ScAs (space group F-43m, No. 216) by PET-MAD-S 1.6+D3(BJ) (machine-learned potential) (remark: without LO-TO splitting) → ω_max(Γ) 256 cm^-1
rock-salt CaS, at a pressure of 0.5 GPa by PW91 (remark: without LO-TO splitting) → ω_max(Γ) 221 cm^-1; vs experimental value: CaS (Fm-3m) at ambient pressure: highest zone-centre phonon 229 cm⁻¹ (single crystal, infrared reflection)
AgCl (space group P6_3mc, No. 186) by GGA-PBEsol (remark: without LO-TO splitting) → ω_max(Γ) 212 cm^-1; vs experimental value: AgCl (Fm-3m): highest zone-centre phonon 119 cm⁻¹ (25 K, far-infrared reflection)
Cd3HgSTe3 (space group Pm) by PET-OMAD-S (machine-learned potential) (remark: without LO-TO splitting) → ω_max(Γ) 258 cm^-1
CsCl-type AuMg, under uniaxial strain of +3.6% in the [001] direction by EAM (force field) (remark: without LO-TO splitting) → ω_max(Γ) 268 cm^-1
SnSiC2 (space group P-6m2, No. 187), constrained to the GeSiC2 lattice by LDA (remark: without LO-TO splitting) → ω_max(Γ) 1179 cm^-1
SbInS2Te (space group Imm2) by GGA-PBE (remark: without LO-TO splitting) → ω_max(Γ) 289 cm^-1
cubic CsO4Cl by revPBE (remark: without LO-TO splitting) → ω_max(Γ) 996 cm^-1
Cu2O (space group Pn-3m, No. 224) by PBE+D3 (remark: without LO-TO splitting) → ω_max(Γ) 628 cm^-1; vs experimental value: highest zone-centre phonon 605 cm⁻¹ (cuprite, single crystal, infrared reflectance with Kramers-Kronig transformation)
Ba2AgSb (space group Fm-3m, No. 225), under +1.12% shear between [110] and [001] by PET-OMat-S (machine-learned potential) (remark: without LO-TO splitting) → ω_max(Γ) 88 cm^-1
B1 InN, under uniaxial strain of +1.6% in the [001] direction by GGA-PBEsol (remark: without LO-TO splitting) → ω_max(Γ) 290 cm^-1; vs experimental value: InN (F-43m): highest zone-centre phonon 457 cm⁻¹ (film, Raman scattering)
LiNCO (space group R3m, No. 160) by GGA-PBEsol (remark: without LO-TO splitting) → ω_max(Γ) 2288 cm^-1
Na2PtGeO4 (space group P-3m1, No. 164) by PET-OMat-S (machine-learned potential) (remark: without LO-TO splitting) → ω_max(Γ) 490 cm^-1
Li2BiNbS6 (space group R-3, No. 148) by SevenNet-l3i5 (machine-learned potential) (remark: without LO-TO splitting) → ω_max(Γ) 324 cm^-1
In2Ga2PBi3 (space group Pmm2, No. 25) by PET-MAD-S 1.6 (machine-learned potential) (remark: without LO-TO splitting) → ω_max(Γ) 295 cm^-1
Ga4TeSe3 (space group P3m1, No. 156) by PET-OMat-S+D3(BJ) (machine-learned potential) (remark: without LO-TO splitting) → ω_max(Γ) 292 cm^-1
CaPbS2 (space group P4/mmm, No. 123) by GGA-PBE (remark: without LO-TO splitting) → ω_max(Γ) 176 cm^-1
TaAu7 (space group Im-3m, No. 229) by GGA-PBE (remark: without LO-TO splitting) → ω_max(Γ) 135 cm^-1
VFe2Al (space group Fm-3m), +1% biaxial strain in the (110) plane by WC (remark: without LO-TO splitting) → ω_max(Γ) 395 cm^-1
Cr3GaO (space group Pm-3m) by SevenNet-l3i5 (machine-learned potential) (remark: without LO-TO splitting) → ω_max(Γ) 524 cm^-1
Hf2Au (space group I4/mmm), +4.5% biaxial strain in the (001) plane, other dimensions held by GGA-PBE (remark: without LO-TO splitting) → ω_max(Γ) 142 cm^-1
MgZn2Se3 (space group Pmm2, No. 25) by GGA-PBE (remark: without LO-TO splitting) → ω_max(Γ) 296 cm^-1
OsRuAs4 (space group P2/m, No. 10), under uniaxial strain of +0.75% in the [001] direction by GGA-PBE (remark: without LO-TO splitting) → ω_max(Γ) 299 cm^-1
HgZnSSe (space group R3m, No. 160), +2% (0001) biaxial strain by Stillinger-Weber (force field) (remark: without LO-TO splitting) → ω_max(Γ) 413 cm^-1
ScPb2NbO6 (space group Pmm2, No. 25) by SevenNet-l3i5 (machine-learned potential) (remark: without LO-TO splitting) → ω_max(Γ) 695 cm^-1
GeNbO3 (space group Amm2) by SevenNet-0 (machine-learned potential) (remark: without LO-TO splitting) → ω_max(Γ) 416 cm^-1
AgCuBr2 (space group P3m1, No. 156) by GFN1-xTB (tight binding) (remark: without LO-TO splitting) → ω_max(Γ) 188 cm^-1
CoRhAs (space group P-62m) by PET-OMat-S (machine-learned potential) (remark: without LO-TO splitting) → ω_max(Γ) 286 cm^-1
beta-SiC, under uniaxial strain of +2.4% in the [001] direction by rSCAN (remark: without LO-TO splitting) → ω_max(Γ) 790 cm^-1; vs experimental value: unstrained SiC (3C (zinc blende), F-43m): highest zone-centre phonon 797.5 cm⁻¹ (292 K, FTIR reflectance)
PbSi4C5 (space group R3m, No. 160) by GFN1-xTB (tight binding) (remark: without LO-TO splitting) → ω_max(Γ) 867 cm^-1
Sn3PtSe8 (space group P-3m1, No. 164) by rVV10 (remark: without LO-TO splitting) → ω_max(Γ) 229 cm^-1
Mg2ZrGeO6 (space group R3) by rigid-ion Morse (force field) (remark: without LO-TO splitting) → ω_max(Γ) 816 cm^-1